Simulation summary

monoclinic CuF2 by r2SCAN -> formation energy -1.84 eV per atom; vs experiment: formation enthalpy -126.9 kcal/mol (298 K)
LiInS2 (No. 33) by r2SCAN -> calculated band gap 2.75 eV; vs experiment: band gap 3.56 eV (295 K, optical transmittance)